Calculated properties

MoSSe in P63mc by optB88-vdW -> theoretical band gap 0.70 eV [expt.: MoSSe (P3m1): band gap 1.96 eV (film, 1 layer, 13 K, scanning tunnelling spectroscopy)]
TaSbO₅ in Pm, monoclinic, +3.6% uniaxial strain along [010], other dimensions held by DFT (PBEsol) -> axial stress under uniaxial loading (tensile positive) 18.00 GPa
B4As3Sb in Cm, -2% biaxial strain in the (001) plane by DFT (PBEsol) (remark: without LO-TO splitting) -> highest-frequency Γ mode without LO–TO splitting 730 cm^-1
NaLiMn₃O₆ in C2, monoclinic by CHGNet 0.3.0 (machine-learned potential) (remark: without LO-TO splitting) -> highest-frequency Γ mode without LO–TO splitting 525 cm^-1
Sr3CdF8 in Pm-3m by DFT (PBE) -> volume 16.0 Å3/atom
ordered W₀.₅Mo₀.₅Te₂, two-dimensional (2D) nanosheet by DFT (PBE) -> average in-plane Young's modulus Y_2D 81.91 N/m
Y₂GeSiO₇ in Cm, monoclinic, +1.5% uniaxial strain along [001], other dimensions held by MACE-MPA-0 (machine-learned potential) -> strain energy per atom 1.667 meV/atom, axial stress under uniaxial loading (tensile positive) 2.528 GPa
Ti₄V₃Mn₅ in Amm2, orthorhombic by DFT (PBE) -> a 7.884 angstrom, lattice constant b 4.856 angstrom, unit-cell parameter c 8.433 angstrom
WMoN2 in Pmm2 by DFT (PBE) -> frequency of the lowest Γ-point optical mode (negative values denote imaginary frequencies) 97.30 cm^-1
MgMn2NiB2 in P6422 by DFT (PBE) -> volume 10.8 Å3/atom
NaLiClBr in R3m, rhombohedral, -2.25% uniaxial strain along [0001] by MS2 (remark: doubtful) -> directionally averaged hole effective mass (harmonic mean) 1.135 m_e
ThSb2 in P4/nmm by LAK (remark: doubtful: it includes the strain energy of another functional's geometry) -> enthalpy of formation -0.82 eV atom⁻¹